Crystal; Space group; System; experiment; Theory; Remark; Result
thallium aluminum fluoride Tl2AlF5; I4mm; -; Tl2AlF5 (Cmcm): volume = 19.32 Å³/atom (diffraction); vdW-DF3-opt1; -; volume 18.6 Å³ per atom
FePt5 intermetallic; P-62m; (10-10)-oriented surface, 16.5 Å thick; -; SevenNet-0 (machine-learned potential); -; surface energy 1.56 J/m²
Hg2Zn4S5Se; P3m1; neutral S-on-Hg antisite (site 1 of 2), 36-atom cell; -; GGA-PBEsol; -; "calculated widest gap near the Fermi level 0.788 eV; calculated gap between filled and empty levels 0.788 eV"
Ba2SrSeO6(1 1 0) surface; Fm-3m; 5.9 Å thick; -; GGA-PBEsol; -; ionization energy 4.31 eV
barium rhodium gallium arsenide BaRh2GaAs; I4mm; -; -; GGA-PBEsol; -; "elastic constant C33 68.22 GPa; elastic constant C44 49.93 GPa; Poisson's ratio (Hill average) 0.243; longitudinal speed of sound in a polycrystal 4.065 km/s; transverse speed of sound in a polycrystal 2.368 km/s; elastic Debye temperature 286.0 K"
CuAl2-type AgIn2(1 0 0) surface; -; 13.6 Å thick; -; vdW-DF-cx; doubtful: it includes the strain energy of another functional's geometry; surface energy 0.88 J/m²
RhCu intermetallic; I4_1/amd; -; -; DFT-LDA; doubtful: it includes the strain energy of another functional's geometry; formation energy 0.12 eV per atom
AuHS; Aem2; sheet, 3 layers; -; vdW-DF3-opt2; -; ionization energy 4.81 eV
MnPd6Bi; P4/mmm; -; -; GGA-PBEsol; -; magnetic moment 0.59 μB per atom
ScAu2Si; Cmcm; (001) surface, 13.9 Å film; -; LDA (VWN); -; calculated band gap 0.00 eV
AlB3PAs3; Pm; neutral V_As defect (site 2 of 3), periodic cell with 32 atoms; -; r²SCAN; -; density of states within about 0.4 eV of the Fermi level 0.115 states/eV per atom
orthorhombic GdScO3; -; -; -; SCAN+rVV10; doubtful: it includes the strain energy of another functional's geometry; formation energy -3.91 eV per atom
Y4Ru2Ag intermetallic; R-3m; (10-11)-oriented surface, 8.2 Å thick; -; r²SCAN; -; "mean distance to the nearest neighbour 2.753 Å; distance between the film's outermost nuclei 6.660 Å; shortest distance between two atoms 2.522 Å"
tantalum silicide TaSi2; P3_212; Mg_Ta defect, 1 of 9 replaced; -; OFR2; -; density of states within about 0.4 eV of the Fermi level 0.277 states/eV per atom
InAlSe3; Cc; -; -; r²SCAN; -; "shear modulus (Hill average) 17.29 GPa; Young's modulus (Hill average) 43.43 GPa; Poisson's ratio (Hill average) 0.256; longitudinal speed of sound in a polycrystal 3.395 km/s; transverse speed of sound in a polycrystal 1.945 km/s; elastic Debye temperature 213.1 K"
niobium tungsten carbide Nb5WC3; P3m1; Ta_W defect, 1 of 4 replaced; -; r²SCAN; -; substitution energy -0.97 eV